DFT results

compound; functional; result
wurtz-stannite copper zinc silicon sulfide; DFT (r2SCAN); bulk modulus B0 87 GPa
orthorhombic barium germanate; an estimate of Ce³⁺'s light (r²SCAN+U ΔSCF and a learned potential's force constants, scaled to measurement); estimated Ce³⁺ 5d→4f emission energy 3.31 eV